Simulation summary

Mg2TaN3 (space group Cmce) by r²SCAN -> calculated Eg^dir 2.175 eV
Y₂SeO₆ (space group I4̄2m, No. 121), -1% (110) biaxial strain by TPSSh -> calculated Eg^dir 5.037 eV
chalcopyrite MgGeP₂, external pressure of 4.5 GPa by GGA-PBEsol -> calculated Eg^dir 1.071 eV; vs experiment: MgGeP2 (sphalerite, F-43m) at ambient pressure: band gap 2.0 eV
M'-type LuTaO₄, +2% (100) biaxial strain by HSEsol -> calculated Eg^dir 5.948 eV
Sr₂CoH₅ (space group I4mm, No. 107), constrained to the Sr₂IrH₅ lattice by mBJ -> calculated Eg^dir 0.647 eV
ordered SnS₀.₂Se₀.₆Te₀.₂ (space group R3m, No. 160), constrained to the Pb₅SSe₃Te lattice by HSE -> calculated Eg^dir 0.517 eV
orthorhombic LaInO₃ (space group Pnma, No. 62), +2.4% (001) biaxial strain by SCAN -> calculated Eg^dir 3.183 eV
AgSc₄AlSe₈ (space group P4̄2m, No. 111), under uniaxial strain of +1.2% in the [100] direction by HSE -> calculated Eg^dir 2.602 eV, strain-induced change in total energy 0.207 meV atom⁻¹, uniaxial stress (+ tensile, − compressive) 0.206 GPa
YRhH₆ (space group R3̄m, No. 166) by HSE -> calculated Eg^dir 2.997 eV
YTaO₄ (space group Cmc2₁, No. 36) by revTPSS -> calculated Eg^dir 3.884 eV; vs experiment: YTaO4 (C2/c): band gap 5.0 eV (transmittance)
NaNbSe₂ (space group P6̄m2, No. 187), constrained to the NaNbS₂ lattice by HISS+SOC -> calculated Eg^dir 1.889 eV
La₂PbI₂ (space group R3̄m, No. 166), -0.5% (001) biaxial strain by GW (G0W0@r²SCAN) -> calculated Eg^dir 0.843 eV, median ħω of optical transitions 2.301 eV